Calculated properties

[DFT-r2SCAN] orthorhombic Nb4ReMo in Cmmm, no. 65, at 4.5 GPa: a = 4.524 Å, cell length b = 9.722 Å, lattice parameter c = 4.527 Å, calculated density = 10.90 g/cm³, mean distance to the closest neighbouring atom = 2.751 Å, shortest Mo–neighbor distance in the first coordination shell = 2.749 Å
[DFT-HSE06] RbY2TlSe4 in P-6m2: a = 4.187 Å, lattice parameter c = 15.74 Å, calculated density = 5.443 g/cm³, mean distance to the closest neighbouring atom = 3.007 Å, shortest Se–neighbor distance in the first coordination shell = 2.880 Å, maximum first-shell Se–neighbour separation r_max = 2.881 Å
[DFT-r2SCAN] orthorhombic TiCo3Ni5 in Imm2, no. 44 (remark: doubtful): a = 3.574 Å, cell length b = 7.422 Å, lattice parameter c = 7.506 Å, calculated density = 8.642 g/cm³, mean distance to the closest neighbouring atom = 2.443 Å
[DFT-PBEsol] tetragonal CrNbCN in P4/mmm, no. 123: a = 3.076 Å, lattice parameter c = 4.190 Å, calculated density = 7.162 g/cm³, mean distance to the closest neighbouring atom = 2.095 Å
[DFT-r2SCAN] Li4CdN2 in C2/m, -2.4% biaxial strain in the (0001) plane: a = 6.078 Å, cell length b = 3.508 Å, lattice parameter c = 7.184 Å, calculated density = 3.800 g/cm³, mean distance to the closest neighbouring atom = 2.045 Å, shortest Li–neighbor distance in the first coordination shell = 2.036 Å
[DFT-PBEsol] orthorhombic GeSn2Se2Te in Fmm2, no. 42: a = 5.930 Å, cell length b = 17.84 Å, lattice parameter c = 5.942 Å, calculated density = 6.292 g/cm³, mean distance to the closest neighbouring atom = 2.850 Å
[DFT-r2SCAN] rhombohedral Y3C2 in R-3m, no. 166, at 1 GPa: a = 3.617 Å, lattice parameter c = 27.92 Å, calculated density = 4.579 g/cm³, mean distance to the closest neighbouring atom = 2.428 Å, shortest C–neighbor distance in the first coordination shell = 2.379 Å, maximum first-shell C–neighbour separation r_max = 2.626 Å
[DFT-r2SCAN] orthorhombic Cd2LaRh in Cmcm, no. 63, +2% uniaxial strain parallel to [010]: a = 4.291 Å, cell length b = 10.03 Å, lattice parameter c = 8.546 Å, calculated density = 8.431 g/cm³, mean distance to the closest neighbouring atom = 2.710 Å, shortest Rh–neighbor distance in the first coordination shell = 2.584 Å
[DFT-r2SCAN] rhombohedral Sn3GeSi10 in R3m, no. 160: a = 4.027 Å, lattice parameter c = 69.28 Å, calculated density = 3.633 g/cm³, mean distance to the closest neighbouring atom = 2.400 Å
[DFT-r2SCAN] monoclinic Ag2ZnSiO4 in Pc, no. 7, (010) biaxial strain, ε = +1%: a = 5.528 Å, cell length b = 5.371 Å, lattice parameter c = 8.870 Å, calculated density = 5.935 g/cm³, mean distance to the closest neighbouring atom = 1.855 Å, shortest Ag–neighbor distance in the first coordination shell = 2.329 Å; vs experiment: Ag2ZnSiO4 (Pc): a = 5.42 Å (powder X-ray diffraction, on the paper's own axes)
[HSE06+D3] HgCl2 in Pnma, +3% biaxial strain in the (100) plane: a = 12.68 Å, lattice parameter c = 4.560 Å, calculated density = 4.901 g/cm³, mean distance to the closest neighbouring atom = 2.289 Å, shortest Hg–neighbor distance in the first coordination shell = 2.287 Å, maximum first-shell Hg–neighbour separation r_max = 2.292 Å; vs experiment: HgCl2 (Pnma): a = 12.776, b = 5.986, c = 4.333 Å (on the paper's own axes); unstrained HgCl2 (Pnma): density = 5.42 g/cm³ (specific gravity)
[DFT-r2SCAN] orthorhombic BaSr2PdO5 in Immm, no. 71: a = 3.953 Å, cell length b = 5.949 Å, lattice parameter c = 11.74 Å, calculated density = 6.005 g/cm³, mean distance to the closest neighbouring atom = 2.225 Å
[DFT-r2SCAN] hexagonal HfPdSb in P-62m, no. 189, (0001) biaxial strain, ε = -0.5%: a = 6.945 Å, lattice parameter c = 4.173 Å, calculated density = 11.62 g/cm³, mean distance to the closest neighbouring atom = 2.720 Å, shortest Sb–neighbor distance in the first coordination shell = 2.619 Å, maximum first-shell Sb–neighbour separation r_max = 2.954 Å
[DFT-r2SCAN] trigonal Hf3Ta2WN6 in P3m1, no. 156, +3% uniaxial strain parallel to [11-20]: a = 3.011 Å, lattice parameter c = 16.68 Å, calculated density = 14.51 g/cm³, mean distance to the closest neighbouring atom = 2.187 Å, shortest N–neighbor distance in the first coordination shell = 2.156 Å, maximum first-shell N–neighbour separation r_max = 2.348 Å
[PBE+U] trigonal K2Fe2Si2O7 in P-31m, no. 162: a = 5.188 Å, lattice parameter c = 6.731 Å
[DFT-HSE06] monoclinic RhSnTe in P21/c, no. 14, at 1.5 GPa: a = 6.649 Å, cell length b = 6.580 Å, lattice parameter c = 6.740 Å, calculated density = 8.867 g/cm³, mean distance to the closest neighbouring atom = 2.607 Å, shortest Rh–neighbor distance in the first coordination shell = 2.587 Å
[DFT-r2SCAN] monoclinic Rh3MnAs4 in Pm, no. 6: a = 5.632 Å, cell length b = 3.648 Å, lattice parameter c = 6.154 Å, calculated density = 8.712 g/cm³, mean distance to the closest neighbouring atom = 2.452 Å, lattice parameter β (conventional cell) = 90.77 degrees
[DFT-HSE06] orthorhombic Mg2Pb3S3Se2 in Imm2, no. 44, (001) biaxial strain, ε = +1%: a = 4.059 Å, cell length b = 5.914 Å, lattice parameter c = 20.51 Å, calculated density = 6.236 g/cm³, mean distance to the closest neighbouring atom = 2.758 Å, shortest Pb–neighbor distance in the first coordination shell = 2.817 Å
[HSE06+D3] CO2 in P42/mnm, started as P41212 (remark: doubtful: two programs disagree under rVV10): a = 4.345 Å
[DFT-HSE06] Al4SiC4 in P63mc, at 1.5 GPa: a = 3.261 Å, lattice parameter c = 21.61 Å, calculated density = 3.072 g/cm³, mean distance to the closest neighbouring atom = 1.929 Å, shortest Al–neighbor distance in the first coordination shell = 1.902 Å, maximum first-shell Al–neighbour separation r_max = 2.136 Å; vs experiment: Al4SiC4 (hexagonal, P63mc) at ambient pressure: density = 3.03 g/cm³; Al4SiC4 (hexagonal, Al/Si disordered on 2a sites, P63mc) at ambient pressure: a = 3.275, c = 21.708 Å (300 K, neutron powder diffraction)
[DFT-r2SCAN] monoclinic ordered In0.5Ga0.25Al0.25Sb0.5As0.5 in Cm, no. 8, -1.6% uniaxial strain parallel to [001]: a = 14.42 Å, cell length b = 4.352 Å, lattice parameter c = 7.372 Å, calculated density = 5.253 g/cm³, mean distance to the closest neighbouring atom = 2.557 Å, shortest Al–neighbor distance in the first coordination shell = 2.451 Å
[HSE06+D3] alpha-tetrafluoromethane in C2/c, no. 15, at 4 GPa: a = 7.953 Å, cell length b = 3.931 Å, lattice parameter c = 7.643 Å, calculated density = 2.787 g/cm³, mean distance to the closest neighbouring atom = 1.322 Å, shortest C–neighbor distance in the first coordination shell = 1.322 Å; vs experiment: CF4 (C2/c): a = 8.435, b = 4.32, c = 8.48 Å (diffraction, on the paper's own axes)
[DFT-r2SCAN] trigonal Ru2BiO6 in P-31m, no. 162, (0001) biaxial strain, ε = +2%: a = 5.349 Å, lattice parameter c = 4.604 Å, calculated density = 7.382 g/cm³, mean distance to the closest neighbouring atom = 2.011 Å, shortest O–neighbor distance in the first coordination shell = 1.965 Å, maximum first-shell O–neighbour separation r_max = 1.965 Å
[DFT-r2SCAN] Mg3AlB8 in P6/mmm: a = 3.045 Å, lattice parameter c = 13.76 Å, calculated density = 2.802 g/cm³, mean distance to the closest neighbouring atom = 1.986 Å
[DFT-r2SCAN] orthorhombic Cr5Si in Cmmm, no. 65: a = 3.964 Å, cell length b = 8.517 Å, lattice parameter c = 3.992 Å, calculated density = 7.098 g/cm³, mean distance to the closest neighbouring atom = 2.401 Å
[DFT-r2SCAN] monoclinic ordered Ga0.4Al0.6P in Cm, no. 8: a = 12.81 Å, cell length b = 3.866 Å, lattice parameter c = 9.461 Å, calculated density = 3.056 g/cm³, mean distance to the closest neighbouring atom = 2.365 Å, lattice parameter β (conventional cell) = 119.5 degrees
[DFT-r2SCAN] monoclinic ordered NiGe0.5Si0.5 in P21/m, no. 11, (001) biaxial strain, ε = +1%: a = 5.285 Å, cell length b = 3.400 Å, lattice parameter c = 5.670 Å, calculated density = 7.110 g/cm³, mean distance to the closest neighbouring atom = 2.298 Å, shortest Si–neighbor distance in the first coordination shell = 2.269 Å
[DFT-r2SCAN] monoclinic indium disilicate (In2Si2O7) in P21/m, no. 11: a = 4.949 Å, cell length b = 7.705 Å, lattice parameter c = 7.232 Å, calculated density = 5.090 g/cm³, mean distance to the closest neighbouring atom = 1.713 Å, lattice parameter β (conventional cell) = 109.7 degrees; vs experiment: In2Si2O7 (C2/m): density = 5112 kg/m³
[rev-vdW-DF2] trigonal VInSbF6 in P3, no. 143, all spins aligned parallel: a = 5.867 Å, lattice parameter c = 5.015 Å, calculated density = 4.459 g/cm³, mean distance to the closest neighbouring atom = 2.120 Å
[DFT-r2SCAN] rhombohedral Ga4B3N6P in R3m, no. 160: a = 3.038 Å, lattice parameter c = 52.29 Å, calculated density = 5.080 g/cm³, mean distance to the closest neighbouring atom = 1.736 Å
[DFT-r2SCAN] trigonal Ga2AlN2P in P3m1, no. 156, at 10 GPa: a = 3.285 Å, lattice parameter c = 8.316 Å, calculated density = 4.815 g/cm³, mean distance to the closest neighbouring atom = 1.983 Å, shortest Ga–neighbor distance in the first coordination shell = 1.925 Å, maximum first-shell Ga–neighbour separation r_max = 1.978 Å
[DFT-r2SCAN] tetragonal Au4Zn2Al in I4/mmm, no. 139, (001) biaxial strain, ε = +1.6%: a = 6.104 Å, lattice parameter c = 6.440 Å, calculated density = 13.09 g/cm³, mean distance to the closest neighbouring atom = 2.692 Å, shortest Zn–neighbor distance in the first coordination shell = 2.692 Å, maximum first-shell Zn–neighbour separation r_max = 2.692 Å